Q: What does the Bethe-Salpeter equation (on r2SCAN's bands) give for Ba2HfSnO6 in P4/mmm (gap: HSE06)?
A: The binding energy of the lowest singlet exciton by the Bethe-Salpeter equation is 0.303 eV, the height of the first bright exciton above the lowest singlet is 231 meV and the height of the lowest singlet exciton above the lowest triplet is 63.2 meV.

Task: estimate the DD-r2SCANH with spin-orbit coupling result for AsGaO3 in P-31c, trigonal.
Answer: calculated band gap 6.1 eV

Q: What does r²SCAN give for RbZn4As3 in P4/mmm?
A: The calculated band gap is 0.3 eV.
In experiments on RbZn4As3 (P4/mmm), the band gap is 0.58 eV (polycrystal, Arrhenius fit of intrinsic resistivity above 595 K).

Task: estimate the r2SCAN+rVV10 result for Au3Bi2NaRb2 in C2/m, monoclinic.
Answer: net magnetic moment 0.0 μB per atom

Task: estimate the r²SCAN result for LaS3U in Pnma, orthorhombic (remark: the magnetic order is undecided).
Answer: largest atomic moment 2.44 μB, magnetisation 0.00 T, size of the spin polarisation at Fermi level 0.0 % and lead of parallel spins over the best other order -4 meV per magnetic atom

Task: estimate the optB86b-vdW result for AgSnP2Se6 in C2.
Answer: volume 25 Å³ per atom

Q: What does r²SCAN give for Al6Ti3Zn in Cmmm, orthorhombic (spin polarization neglected)?
A: The density is 3.99 g/cm³, the cohesive energy is 4.15 eV/atom and the states at Fermi level is 0.41 per eV per atom.

Task: estimate the r²SCAN result for B3Cr5 in I4/mcm, tetragonal.
Answer: volume 9 Å³ per atom
Measurements on it find a volume of 9.91 Å³/atom (diffraction).